Task: estimate the DFT-HSE06 result for AlB2-type CrB2 (+2.25% shear strain between [1-100] and [11-20]).
Answer: calculated band-gap energy 0.00 eV
In experiments on unstrained CrB2 (P6/mmm), the band gap is 0 eV (a metal, no gap).